Calculated properties

Cs2MoOF5 (I4mm, tetragonal), -3.6% (001) biaxial strain | DFT-HSE06 (remark: without LO-TO splitting) | highest optical phonon frequency at Γ: 985 cm⁻¹
HgSe (P3221, trigonal) | DFT-HSE06 | atomic volume: 29.5 Å^3/atom; vs experimental value: HgSe (F-43m): volume 27.98 Å³/atom (diffraction)
InBAl6N8 (P3m1, trigonal) | evGW0@r2SCAN | calculated direct gap E_g,dir: 2.538 eV
SnPbCl4 (P-1) | DFT-r2SCAN | harmonic average of the effective mass of holes over crystal directions: 2.298 m0 | maximum zone-centre vibrational frequency of the computational cell: 221.7 cm⁻¹ | mixing enthalpy with respect to P21/m PbCl2 and P21/m SnCl2: 3.796 meV/atom
GaSb (R-3m, rhombohedral) | DFT-HSE06 (remark: doubtful) | calculated band gap E_g: 0.50 eV; vs experimental value: GaSb (sphalerite, F-43m): band gap 0.72 eV
RbBC (P63/mmc, hexagonal) | PET-MAD-S 1.6 (machine-learned potential) (remark: without LO-TO splitting) | highest optical phonon frequency at Γ: 832 cm⁻¹
TaAu2Cu (P4/mmm, tetragonal) | DFT-r2SCAN | formation energy: -0.05 eV/atom
ordered Ba0.5Sr0.5PtGe3 (Amm2, orthorhombic) | DFT-HSE06 | S-wave velocity of the polycrystalline material: 2.310 km s⁻¹ | Θ_D (elastic): 277.8 K
ordered Mg0.25Cd0.75S (R3m, rhombohedral), ε_biax = -4.5% in the (10-10) plane, all other strains zero | PET-OMAD-S (machine-learned potential) (remark: without LO-TO splitting) | highest optical phonon frequency at Γ: 406 cm⁻¹
In2AlP2As (P3m1, trigonal) | RS-DDH | calculated direct gap E_g,dir: 1.578 eV
NaAsS2 (C2/c, monoclinic) | DFT-PBEsol | atomic volume: 21.7 Å^3/atom; vs experimental value: NaAsS2 (P21/c): volume 23.13 Å³/atom (diffraction)
Ga2AlAsSb2 (Imm2, orthorhombic) | LAK | electron effective mass m*: 0.23 m0